DFT results

Q: What does HISS give for rhombohedral NiAg2Al5 in R3m?
A: The electronic density of states near the Fermi level (within about 0.4 eV) is 0.284 states/eV per atom.

Task: estimate the rVV10 result for rhombohedral Au in R-3m.
Answer: electronic density of states near the Fermi level (within about 0.4 eV) 0.294 states/eV per atom

Q: What does r²SCAN give for orthorhombic Zn6SSe5 in Pmm2?
A: The calculated max. energy gap near EF is 1.925 eV and the calculated HOMO-LUMO gap is 1.925 eV.

Q: What does r²SCAN give for a neutral Au self-interstitial in trigonal SrAu2AgZn2 in P-3m1 (36-atom cell, μi = μi(pure element)) (remark: doubtful)?
A: The defect formation enthalpy ΔHf is 0.67 eV.

Q: What does r2SCAN+rVV10 give for a neutral Al interstitial in MgAl2Se4 in I-4 (35-atom cell)?
A: The net spin magnetic moment per cell is 1 μB and the maximum local spin moment is 0.243 μB.

Q: What does DD-r2SCANH give for Co at the Sc position in rhombohedral Sc2S3 in R-3c (1 out of 16)?
A: The calculated max. energy gap near EF is 2.041 eV and the calculated HOMO-LUMO gap is 2.041 eV.
As measured, undoped Sc2S3 (Fddd) has a band gap of 2.53 eV (powder, diffuse reflection spectroscopy).

Task: estimate the GGA-PBEsol result for the (0001) surface of BaAu3Bi3 in P63/m (12.0 Å film).
Answer: calculated bandgap energy 0.00 eV

Task: estimate the r²SCAN result for W at the Ta position in cubic Mg4AlTaO8 in F-43m (1 out of 4) (remark: doubtful).
Answer: maximum local spin moment 0.484 μB

Task: estimate the r²SCAN result for Ga at the Sn position (next to 3 Mg and 6 Yb) in trigonal YbMgSn in P31m (1 out of 9).
Answer: atomic volume change ΔΩ/Ω0 -1.334 %

Task: estimate the PET-OMat-S (machine-learned potential) result for a neutral vacant In site (site 1 of 3) in tetragonal MgLa2Zn3In4 in P-4m2 (30-atom cell, μi = μi(pure element)).
Answer: defect formation enthalpy ΔHf 1.43 eV

Q: What does r²SCAN give for the (010) surface of Ga4NP2As in Cm (7.4 Å film)?
A: The γ_surf is 0.70 J/m2.

Q: What does GGA-PBEsol give for a neutral vacant Ag site in hexagonal BaAg2Sn3 in P6/mmm (36-atom supercell)?
A: The electronic density of states near the Fermi level (within about 0.4 eV) is 0.395 states/eV per atom.